Calculated properties

- C15 Zn2Mg: optB86b-vdW volume 16.3 Å^3/atom; vs observed: Zn2Mg (P63/mmc): volume 16.23 Å³/atom (diffraction)
- Zn3CdS4 (Amm2), +0.8% biaxial strain in the (001) plane: PBEsol volume 20.6 Å^3/atom
- SnPb2MgSe4 (C2/m), at 3 GPa: PET-OMat-S (machine-learned potential) volume 25.7 Å^3/atom
- Ca2N2F (C2/c), +2% biaxial strain in the (001) plane: r²SCAN volume 15.2 Å^3/atom
- Ti3AlC (Pm-3m), +2.4% biaxial strain in the (001) plane: HSE03 volume 14.8 Å^3/atom
- YRbS2 (P63/mmc), +2.25% biaxial strain in the (10-10) plane: HSE06 volume 28.2 Å^3/atom; vs observed: unstrained YRbS2 (R-3m): volume 26.95 Å³/atom (302 K, diffraction)
- Ta2O5 (Pmmn), -1% uniaxial strain along [001]: r²SCAN volume 13.7 Å^3/atom; vs observed: unstrained Ta2O5 (Pmmm): volume 12.73 Å³/atom (diffraction)
- HgMgS2 (P-4m2), -3% uniaxial strain along [100]: WC volume 23.8 Å^3/atom
- MgZnHg4Se4Te2 (Cm): r2SCAN+D3(BJ)-ATM+SOC volume 29.0 Å^3/atom
- InGa2NSb2 (Imm2): optB86b-vdW volume 23.8 Å^3/atom
- Te (Pm-3m): LDA volume 30.4 Å^3/atom; vs observed: Te (P3121): volume 33.94 Å³/atom (diffraction)
- CuYTe2 (P-3m1): B3PW91 volume 26.4 Å^3/atom
- Ga2Ag2Te3S (C2): HSE06 volume 28.4 Å^3/atom
- KNa2PO3S (Cm): MACE-MPA-0 (machine-learned potential) volume 17.2 Å^3/atom
- MnScLiNaSe4 (P2/m): HSE06 volume 21.4 Å^3/atom
- Pt6HfSi4 (P-6m2): HSE06 volume 15.1 Å^3/atom
- InHg2CuSe4 (I-4), +0.5% biaxial strain in the (001) plane: HSE06 volume 27.1 Å^3/atom
- Mo2PtWS8 (P-6m2): vdW-DF-cx volume 17.8 Å^3/atom
- La2AgSn3 (Cm): HSE06 volume 27.4 Å^3/atom
- AuLaN (P4/nmm): AM05 volume 17.7 Å^3/atom
- AlInF4 (C2/c): PET-MAD-S 1.6 (machine-learned potential) volume 13.3 Å^3/atom
- LuO3 (Cmcm), +2% biaxial strain in the (001) plane: r²SCAN volume 11.5 Å^3/atom
- Mg2HgZn3S6 (P3m1): SevenNet-l3i5 (machine-learned potential) volume 22.2 Å^3/atom
- CaWS4 (I41/a): PBEsol volume 23.3 Å^3/atom